Simulation summary

r²SCAN+rVV10 run on C13H18N6O [P-1, no. 2] finished: electric field gradient Vzz at O = 15.7 ×10²¹ V/m², η of the EFG at O = 0.99, magnitude of e²qQ/h at the O site = 9.74 MHz, maximum oxygen nuclear quadrupole resonance (NQR) frequency = 2.58 MHz
r²SCAN+rVV10 run on PbHg2Cl6 [P-1, no. 2] finished: hole effective mass at 18° from the normal to the ac plane = 1.2 m_0, hole effective mass at 9° from the c axis = 2.0 m_0, hole effective mass mh* at 11° from the (100) normal = 6.1 m_0
hybrid DFT (HSE06) run on Ba2ZnS3 [Pnma, no. 62] finished: calculated electronic band gap = 2.99 eV [experiment: band gap 3.18 eV (powder, optical absorption spectrum)]
DFT (r2SCAN) run on V2MoGe [P4_2/mmc, no. 131] finished: heat of formation = -0.35 eV per atom
r²SCAN+rVV10 shifted to the HSE06 gap run on Rb3Mg2HgCl9 [P-3m1, no. 164] finished: direct absorption onset at α = 1 μm⁻¹ = 4.01 eV, calculated energy difference ΔE (absorption onset minus band gap) = 0.49 eV, direct absorption onset at α = 10 μm⁻¹ = 4.85 eV, direct contribution to the absorption coefficient at 589 nm = 0.00 per μm, ideal PCE at 0.5 μm absorber thickness (direct transitions only) = 0.1 %
DFT (r2SCAN) run on Cs4Mg2PbSn [Amm2, no. 38] finished: DOS effective mass md* of the conduction band = 0.29 m_0, NC (300 K) = 3.9e+18 cm^-3, energy separation between the two lowest conduction bands = 0.01 eV, hole effective mass = 2.3 m_0, m*_DOS,h = 3.1 m_0, effective density of states for holes at T = 300 K = 1.4e+20 cm^-3
r²SCAN+rVV10 run on Na2TcI8 [C2/m] finished: energy above the convex hull = 82 meV per atom, cohesive energy (E_coh) = 2.42 eV per atom, density = 4.12 g/cm³, formation energy with SOC = -0.541 eV per atom
r²SCAN+rVV10 run on C7H5F2NO2 [P2_12_12_1, no. 19] finished: electric field gradient Vzz at N = -10.7 ×10²¹ V/m², η of the EFG at N = 0.98, magnitude of e²qQ/h at the N site = 5.29 MHz, maximum nitrogen nuclear quadrupole resonance (NQR) frequency = 5.26 MHz
hybrid DFT (HSE06) run on LaAsP [P21/c] finished: calculated electronic band gap = 0.33 eV
DFT (r2SCAN) run on YAsS [Pnma, no. 62] finished: elastic constant C44 = 93.4 GPa, elastic constant C55 = 44.3 GPa, elastic constant C66 = 44.7 GPa
r²SCAN+U run on CaV(AsO4)2 [C2/m, no. 12] finished: B/G = 1.44, P-wave velocity VP = 5.81 km s⁻¹, transverse sound velocity = 3.49 km s⁻¹, mean sound speed = 3.86 km s⁻¹, T_Debye = 491 K, κL,min = 1.3 W/m-K
DFT (r2SCAN) run on CaPd3Sb2 [C2/m, no. 12] finished: orbital-resolved DOS at EF for Ca 3d (eV⁻¹ per Ca atom) = 0.25, orbital-resolved DOS at EF for Pd 4d (eV⁻¹ per Pd atom) = 0.29, orbital-resolved DOS at EF for Sb 5s (eV⁻¹ per Sb atom) = 0.046, orbital-resolved DOS at EF for Sb 5p (eV⁻¹ per Sb atom) = 0.49
DFT (r2SCAN) run on Ti4NbN4 [I4/m, no. 87] finished: magnitude of e²qQ/h at the Nb site = 54.3 MHz, maximum niobium nuclear quadrupole resonance (NQR) frequency = 9.06 MHz, electric field gradient Vzz at N = -0.60 ×10²¹ V/m², η of the EFG at N = 0.25, magnitude of e²qQ/h at the N site = 0.294 MHz, maximum nitrogen nuclear quadrupole resonance (NQR) frequency = 0.239 MHz
DFT (r2SCAN) run on RuPtGa2 [P4/mmm, no. 123] finished: heat of formation = -0.52 eV per atom
r²SCAN+rVV10 run on Y3ScC2 [C2/m, no. 12] finished: 4d orbital population per Y atom (occupied states) = 1.9, 3d orbital population per Sc atom (occupied states) = 1.6, band center ε_3d − EF of occupied Sc states = -1.77 eV, 2p orbital population per C atom (occupied states) = 3.4, band center ε_2p − EF of occupied C states = -2.10 eV
DFT (r2SCAN) run on Sc4Ni2ZnGa [R-3m, no. 166] finished: heat of formation = -0.48 eV per atom
DFT (r2SCAN) run on La2CoCuGe4 [Amm2, no. 38] finished: average Bader charge of La = 1.51 e, average Bader charge of Co = -0.34 e, average Bader charge of Cu = -0.31 e, average Bader charge of Ge = -0.59 e
r²SCAN+rVV10 run on Sr2LaYS4 [P2/m, no. 10] finished: heat of formation = -2.39 eV per atom
DFT (r2SCAN) run on Mg5Pd6Au [Immm, no. 71] finished: 4d orbital population per Pd atom (occupied states) = 9.6, band center ε_4d − EF of occupied Pd states = -3.03 eV, 5d orbital population per Au atom (occupied states) = 9.8, band center ε_5d − EF of occupied Au states = -4.57 eV
DFT (r2SCAN) run on Cs2RbGa9 [I-4m2] finished: energy offset between the first and second valence bands = 0.44 eV
DFT (r2SCAN) run on Sr2MgPt3Zn4 [P-4m2] (remark: metallic, and in good metals electrons carry most of the heat) finished: B/G = 3.42, P-wave velocity VP = 3.61 km s⁻¹, transverse sound velocity = 1.66 km s⁻¹, mean sound speed = 1.87 km s⁻¹, T_Debye = 205 K, κL,min = 0.52 W/m-K
DFT (r2SCAN) run on La6Co13In [I4/mcm, no. 140] finished: magnetization M = 1.03 μB per atom
r²SCAN+rVV10 run on ordered HgSn0.5Si0.5As2 [I-4, no. 82] finished: absorptive part of the interband relative permittivity at 0.5 eV = 3.3, absorptive part of the interband relative permittivity at 0.75 eV = 3.5, absorptive part of the interband relative permittivity at 1 eV = 4.1, absorptive part of the interband relative permittivity at 1.25 eV = 6.6, absorptive part of the interband relative permittivity at 1.5 eV = 14, absorptive part of the interband relative permittivity at 2 eV = 15
hybrid DFT (HSE06) run on NiCoCl4 [P2/m, no. 10] finished: magnitude of the largest Co magnetic moment within atomic spheres = 2.68 μ_B, magnitude of the largest Ni magnetic moment within atomic spheres = 1.68 μ_B, magnitude of the largest Cl magnetic moment within atomic spheres = 0.13 μ_B